Simulation summary

Compound & Symmetry & Case & Functional & Remark & Mean atomic volume [Å3/atom] & measured \\
\hline
L12 Pt$_{3}$Pd & - & - & DFT (PBE) & - & 15 & - \\
FeGaO$_{3}$ & R32 & (11$\bar{2}$0) in-plane biaxial strain of +1.2% & CHGNet 0.3.0 (machine-learned potential) & not the ground state & 10 & - \\
Ni$_{3}$Pd$_{3}$CoMn & P$\bar{4}$m2 & - & DFT-LDA & not the ground state & 12 & - \\
magnesiochromite (magnesium chromite) & - & - & DFT (PBEsol) & not the ground state & 10 & volume 10.32 Å³/atom (293 K, diffraction) \\
KYHf2Se6 & Amm2 & - & DFT (PBE) & - & 29 & - \\
SnGe$_{2}$O$_{6}$ & C222 & - & DFT (PBE) & - & 19 & - \\
ZrGeTe & P4/nmm & - & MACE-MPA-0 (machine-learned potential) & doubtful: it relaxed to a cell whose proportions differ from the given one's by over 8% & 22 & volume 21.42 Å³/atom (diffraction) \\
AlFe$_{2}$O$_{4}$ spinel & - & - & DFT (PBEsol) & - & 10 & - \\
cubic perovskite BaMoO3 & Pm-3m & - & DFT-LDA & - & 13 & - \\
V$_{8}$YSb$_{5}$ & Pmmn & - & DFT (PBE) & - & 19 & - \\
Ga$_{2}$AlYN$_{4}$ & I$\bar{4}$ & - & DFT (r2SCAN) & - & 13 & - \\
Ge$_{3}$Si$_{3}$N$_{8}$ & R3 & uniaxial [0001] strain of -0.5% & DFT (PBE) & - & 11 & - \\